Calculated properties

[r²SCAN+D4] Na3BiS4 (I-43m): computed direct band gap = 1.081 eV
[GAM] ScCuSeTe (R-3m): computed direct band gap = 0.947 eV
[HSE06] α-vanadium pentoxide, under uniaxial strain of +1.5% in the [010] direction (remark: doubtful: it relaxed to a cell whose proportions differ from the given one's by over 8%): computed direct band gap = 4.077 eV, strain energy per atom = 1.015 meV/atom, σ_uniaxial (tensile > 0) = 1.594 GPa [experiment: unstrained V2O5 (Pmmn): smallest direct gap = 2.3 eV (powder, diffuse reflectance)]
[DD-RSH-CAM] YTeF (P-6m2): computed direct band gap = 1.507 eV
[r2SCAN] CsTlSnCl5Br (Imm2): computed direct band gap = 2.647 eV
[HSE06] ordered In0.25Al0.75Sb (Pmm2), under uniaxial strain of +1.6% in the [100] direction, other dimensions fixed: computed direct band gap = 1.465 eV
[HSE06+D3(BJ)] 2H-WS2 (P63/mmc), -0.75% biaxial strain in the (0001) plane: computed direct band gap = 2.368 eV [experiment: unstrained WS2 (P63/mmc): smallest direct gap = 1.98 eV (300 K, A exciton transition energy, exciton binding not added)]
[PBEsol] Cs2K2OIBr (I4mm), using the Cs2Rb2OIBr cell parameters: computed direct band gap = 1.395 eV